MnNiAl₂ in I4/mmm; r²SCAN; magnetization M 0.0 Bohr magnetons per atom [experimental value: Ni0.5Mn0.5Al (alloy, Pm-3m): saturation moment per atom = 0.385 μB (4 K, vibrating sample magnetometry)]
FeCo₂ in P4/mmm; r²SCAN; bulk modulus K 200 GPa
Ba₈As₅H in C2; the RPA on formation and cohesion (on r2SCAN's orbitals); RPA cohesive energy 3.40 eV/atom
Gd₂CoSn₄ in Amm2; r²SCAN; atomic volume 24 Å³/atom
As₂Te₂S in C2/m; rev-vdW-DF2; atomic volume 27 Å³/atom
Pb₇Bi₄Se₁₃ in C2/m; r2SCAN+rVV10; atomic volume 29 Å³/atom [experimental value: volume = 28.43 Å³/atom (100 K, diffraction)]
RbPb2F5 in I4/mcm, (110) surface; r2SCAN+rVV10; ionization potential (IP) 6.3 eV
MgAl₂S₄ in Pnma; r²SCAN; atomic volume 19 Å³/atom [experimental value: volume = 19.10 Å³/atom (diffraction)]
Li₃Ca₂Ni₃N₃ in P6̄2m; r²SCAN; D_calc 3.31 g/cm³; formation energy with respect to competing phases 50 meV/atom; cohesive energy 3.91 eV/atom; density of states at the Fermi energy 0.34 per eV per atom
La₈Ge₅Te(301) surface in I4̄; r²SCAN; γ_surf 0.9 J/m²
CaSb2Te4 in R-3m; HSEsol; ΔEf -0.6 eV/atom
Ba₃N₂ in R3̄c; the RPA on formation and cohesion (on r2SCAN's orbitals); RPA formation energy -0.436 eV/atom; RPA cohesive energy 3.42 eV/atom [experimental value: Ba3N2 (phase not stated): formation enthalpy = -90 kcal/mol (298 K)]